Computed values

B1 ZnO, biaxially strained by +1.5% in the (001) plane; PBE (remark: without LO-TO splitting); top optical phonon 274 cm⁻¹ [expt.: ZnO (P63mc): highest zone-centre phonon 552 cm⁻¹ (the silent B1 mode, at 10 K, by inelastic neutron scattering, on a single crystal)]
SrPbHf2O6 [#123]; MACE-MPA-0 (machine-learned potential) (remark: without LO-TO splitting); top optical phonon 769 cm⁻¹
HYO2 [#31]; MACE-MPA-0 (machine-learned potential) (remark: without LO-TO splitting); top optical phonon 2959 cm⁻¹
fluorite-type PtAl2, using the PtGa2 cell parameters; PBEsol (remark: without LO-TO splitting); top optical phonon 290 cm⁻¹
ordered Cd0.5Hg0.5Se [#156]; PET-OMAD-S (machine-learned potential) (remark: without LO-TO splitting); top optical phonon 180 cm⁻¹
Ba2BiTaO6 [#87], uniaxial strain ε = -1.2% along [001]; LDA (remark: without LO-TO splitting); top optical phonon 796 cm⁻¹
MnSiO3 [R-3]; rigid-ion Morse (force field) (remark: without LO-TO splitting); top optical phonon 903 cm⁻¹
Ga4TeSe2S [#156]; SevenNet-0+D3(BJ) (machine-learned potential) (remark: without LO-TO splitting); top optical phonon 288 cm⁻¹